Computed values

LDA gives h-BN (uniaxial [1$\bar{1}$00] strain of +3%) a total energy per atom referenced to zero strain of 20.38 meV per atom and a uniaxial stress σ (positive in tension) of 24.43 GPa.
PBEsol gives Cd8S2Se3Te3 (space group Pm) a mean atomic volume of 29 A^3/atom.
rev-vdW-DF2 gives CrMnP$_{2}$S$_{6}$ (space group C2, no. 5) ((001) biaxial strain, ε = +1%) a mean atomic volume of 19 A^3/atom.
r2SCAN gives FeCr2Te4 (space group Fd-3m) a density ρ of 6.087 g/cc, an avg. NN distance r$_{NN}$ of 2.655 Å, an a-axis lattice constant of 11.35 Å and an avg. NN distance at the Te site (4 neighbors) of 2.716 Å.
TPSS predicts that Pt$_{4}$GeSi$_{3}$ (space group Cmc2$_{1}$, no. 36) ((001) biaxial strain, ε = +0.5%) has a N(E) within ~0.4 eV of E$_{F}$ of 0.263 states/eV per atom.
r2SCAN gives Tl$_{3}$AsO$_{3}$ (space group R3m, no. 160) a mean atomic volume of 21 A^3/atom.
AM05 predicts that Ca3Pb (space group Pm-3m) (+1.6% uniaxial strain along [001], other dimensions held) has a mean Fermi velocity ⟨v$_{F}$⟩ of 2.439 10⁵ m/s.
MACE-MPA-0 (machine-learned potential) predicts that NbMoCo$_{2}$Si$_{2}$ (space group Pmn2$_{1}$, no. 31) has a K$_{0}$ of 245 GPa.
HSE06@PBE gives SrAl$_{2}$ZrO$_{6}$ (space group P4/mmm, no. 123) a computed min. direct gap of 4.310 eV.
Measurements on InGaO3 (P63/mmc) find a = 3.31, c = 12.039 Å (diffraction). PBEsol predicts that hexagonal InGaO3 (space group P63/mmc) has a density ρ of 6.671 g/cc, an avg. NN distance r$_{NN}$ of 1.992 Å, an a-axis lattice constant of 3.329 Å, a lattice constant c of 12.06 Å and an avg. NN distance at the In site (6 neighbors) of 2.192 Å.
PBEsol gives CaZnSeTe (space group R3m, no. 160) a direction-averaged hole mass m$_{h}$ (harmonic mean) of 0.378 m_e.
HSE03 gives cubic Co$_{3}$O$_{4}$ a net spin moment of 0.0 μB per atom.
r2SCAN predicts that B$_{3}$SbAs$_{2}$ (space group Imm2, no. 44) has a direction-averaged hole mass m$_{h}$ (harmonic mean) of 0.220 m_e.
In experiments on NiSi (Pnma), the volume is 12.09 Å³/atom (diffraction). PBEsol gives B20 NiSi (space group P2$_{1}$3, no. 198) a mean atomic volume of 11 A^3/atom.
PBEsol predicts that ZrCl$_{3}$ (space group P6$_{3}$/mcm, no. 193) ((11$\bar{2}$0) biaxial strain, ε = -1%) (remark: doubtful) has a N(E) within ~0.2 eV of E$_{F}$ of 0.393 states/eV per atom.
PBE+D3(BJ) gives VWSSe3 (space group P3m1) a mean atomic volume of 19 A^3/atom.
PET-MAD-S 1.6 (machine-learned potential) gives ScAlO3 (space group R3c) (+0.8% biaxial strain in the (0001) plane) a total energy per atom referenced to zero strain of 1.880 meV per atom and a ⟨σ$_{∥}$⟩ (tension positive) of 3.861 GPa.
MACE-MPA-0 (machine-learned potential) predicts that L12 TiPt3 (space group Pm-3m) (+2.4% biaxial strain in the (001) plane) has a lowest Γ-point phonon frequency excluding acoustic modes (imaginary reported as negative) of 100.8 cm-1.
PBEsol predicts that Cs$_{5}$NaSe$_{3}$ (space group P$\bar{6}$2m, no. 189) has an enthalpy of formation of -1.0 eV atom⁻¹.
PET-MAD-S 1.6 (machine-learned potential) gives WMo (space group Imma) (started as Imma) a mean atomic volume of 16 A^3/atom.
PBEsol gives SrEuTi$_{2}$O$_{6}$ (space group Fm$\bar{3}$m, no. 225) (at 12 GPa) an a-axis lattice constant of 7.630 Å, a density ρ of 6.450 g/cc, an avg. NN distance r$_{NN}$ of 2.065 Å, a shortest center-to-vertex distance in the O coordination polyhedron of 1.907 Å, a maximum first-shell O–neighbour separation r$_{max}$ of 1.907 Å and a volumetric strain of -5.452 %.
r²SCAN+rVV10 gives Sn$_{3}$GeSe$_{4}$ (space group Pm, no. 6) ((001) biaxial strain, ε = -1%) a maximum first-shell Sn–neighbour separation r$_{max}$ of 2.801 Å and a relative change in the (001) interplanar spacing of 0.489 %.
PBE gives In3SbPAs (space group P3m1) an a-axis lattice constant of 4.426 Å, a lattice constant c of 10.87 Å, a density ρ of 5.151 g/cc and an avg. NN distance r$_{NN}$ of 2.666 Å.
SevenNet-l3i5 (machine-learned potential) predicts that SnGe$_{3}$ (space group Cm, no. 8) ([001]–[100] shear strain: +1.5%) has a total energy per atom referenced to zero strain of 0.347 meV per atom and a shear stress of 0.278 GPa.
PBE gives TaRuPtCo (space group Pmmm) (at 7.5 GPa) an a-axis lattice constant of 3.773 Å, a length of lattice vector b of 3.734 Å, a lattice constant c of 3.932 Å, a density ρ of 16.07 g/cc, an avg. NN distance r$_{NN}$ of 2.654 Å and an avg. NN distance at the Pt site (12 neighbors) of 2.697 Å.
PBE gives Sc$_{3}$AlN$_{4}$ (space group Pm, no. 6) (uniaxial [100] strain of +1%) a mean atomic volume of 13 A^3/atom.
PET-OMAD-S (machine-learned potential) gives rock-salt SnP (space group Fm$\bar{3}$m, no. 225) a K$_{0}$ of 78 GPa.
PBEsol gives In2Al4As4BiP (space group P3m1) a N(E) within ~0.4 eV of E$_{F}$ of 0.169 states/eV per atom.
PBE+D3(BJ) gives TaW3S4Se4 (space group P3m1) an a-axis lattice constant of 3.252 Å, a lattice constant c of 24.84 Å, a density ρ of 8.589 g/cc and an avg. NN distance r$_{NN}$ of 2.476 Å.
PBEsol predicts that W$_{3}$Mo$_{2}$ (space group Fmmm, no. 69) ((001) biaxial strain, ε = +2%) has a mean atomic volume of 16 A^3/atom.
PBEsol gives Fe$_{2}$CoNi (space group P4mm, no. 99) (uniaxial [100] strain of +0.75%) a net spin moment of 1.8 μB per atom.
PBE gives a sheet of HgZnI4 an avg. NN distance r$_{NN}$ of 2.624 Å, a vertical distance between the top and bottom atoms of 3.523 Å, an a-axis lattice constant of 4.795 Å, a length of lattice vector b of 7.259 Å and a first-shell ⟨d⟩ at the I site of 2.964 Å.